BaZn(CN2)2 (Pbca) by an optimally tuned hybrid (PBE-based) → optimally tuned short-range exact-exchange fraction 32.5 %, spread of the Wannier function used for tuning 3.74 Å²
Cu6ZnGe (P-6m2, #187) by r2SCAN → bulk elastic modulus 148 GPa
Sc6As5S (C2/m, #12) by r2SCAN → bulk elastic modulus 94 GPa
MgNiSnO4 (P4122) by r2SCAN → maximum on-site magnetic moment 1.65 μ_B, saturation magnetization 0.00 T, energetic preference for ferromagnetism over the lowest-lying alternative ordering -4 meV per magnetic atom
Ruddlesden–Popper KLaTiO4 by G0W0@r2SCAN, before the exciton → calculated G0W0 band gap without excitonic effects 4.70 eV
Na2OsO5 (P21/c, #14) by r2SCAN → shear modulus G 20 GPa, elastic modulus (E) 52 GPa
(0001)-oriented Ta4AlC3 MAX phase surface by r2SCAN (remark: on the Al side of (0001), next to Al) → dissociation barrier of adsorbed NH3 (r2SCAN) 0.80 eV, energy of the NH3 dissociation transition state with the r2SCAN functional -0.52 eV, dissociative chemisorption energy of NH3 with fragments on neighbouring sites at the r²SCAN level -2.23 eV
TbSe2 (P21/c) by r2SCAN → formation energy per atom -1.84 eV atom⁻¹
Hg3TeI4 (Cc, #9) by r2SCAN+rVV10 → volume per atom 39.2 A^3/atom
(112)-oriented TaFe2B2 surface (I4/mmm, #139) by r2SCAN (remark: on (112), next to Ta) → dissociation barrier of adsorbed H2 (r2SCAN) 0.16 eV, energy of the H2 dissociation transition state with the r2SCAN functional -0.27 eV
tetradymite (Bi2Te2S) (R-3m, #166), (0001) surface plane by r2SCAN+rVV10 → electron affinity (semilocal DFT) 4.63 eV, semi-local DFT ionization potential (IP) 5.12 eV
Sr2CuAl7 (P4mm, #99) by r2SCAN+rVV10 → bulk elastic modulus 65 GPa
MgB7 (Imma, #74) by r2SCAN → volume per atom 7.9 A^3/atom [experimental value: volume 7.95 Å³/atom (293 K, diffraction)]
(01-12)-oriented Lu2Rh3Ge surface (R-3m, #166) by r2SCAN → γ_surf 1.70 J/m^2
USb (Pm-3m), (110) surface by r2SCAN → Ead (intact H2O, r2SCAN) -0.88 eV
BaPd(NO2)4·H2O (P21/c) by HSE06 → calculated VBM–CBM gap 3.86 eV
Bi6VO12 (R-3) by r2SCAN+rVV10 → formation energy per atom -1.49 eV atom⁻¹
Zr5MoN6 (C2/m, #12) by r2SCAN (remark: 93% if the elements aren't told apart) → dominant facet family's share of the equilibrium crystal shape (ECS) area 60 %
Pb3TiO5 (P21), neutral O vacancy, O-rich by r2SCAN+rVV10 → energy of formation 3.63 eV
NbMnB3 (Cmcm, #63) by PBEsol → magnetization M 0.00 μB/atom
Hf2AuN (P63/mmc), interstitial Cl by r2SCAN (remark: with the framework broken) → binding energy of an extra chlorine atom to the host lattice -0.77 eV
ThNI (R-3m, #166) by r2SCAN+D4 → volume per atom 26.6 A^3/atom
CuSb2As (P4mm, #99) by r2SCAN → volume per atom 22.2 A^3/atom
(010)-oriented HgCd2S3 surface (Cc, #9) by r2SCAN+rVV10 → electron affinity (semilocal DFT) 5.23 eV, semi-local DFT ionization potential (IP) 6.17 eV
VW2B4 (Immm) by r2SCAN → density 11.79 g/cm3, energy above the convex hull of competing phases 32 meV per atom, cohesion energy 7.01 eV atom⁻¹, total density of states (TDOS) at EF 0.31 per eV per atom
MgB2O4 (P21/c, #14) by r2SCAN → bulk elastic modulus 162 GPa
TlFeSe2 (C2/m, #12) by r2SCAN → density 6.38 g/cm3, energy above the convex hull of competing phases -68 meV per atom, cohesion energy 3.44 eV atom⁻¹
(111)-oriented Ag2ZnGeTeS3 surface (Cm, #8) by r2SCAN+rVV10 → γ_surf 0.51 J/m^2
cryolite-type Na3YCl6 by derived from HSE06, and from the study of self-trapping (r2SCAN+rVV10, with the carrier's self-interaction removed) → calculated bandgap minus the depth of the self-trapped hole (STH) level 3.70 eV
(011)-oriented Ba3SrRu2O9 surface (C2/c, #15) by r2SCAN+rVV10 → γ_surf 1.19 J/m^2
C49 TiSi2 (Cmcm), interstitial Si by r2SCAN → binding energy of an extra silicon atom to the host lattice -4.47 eV, volume occupied by a single inserted Si atom 18.8 Å³, difference in total cell magnetic moment (with minus without one interstitial Si atom) 0.00 μ_B
Cu2TiTe3 (C2/m) by r2SCAN+rVV10 → magnetization M 0.00 μB/atom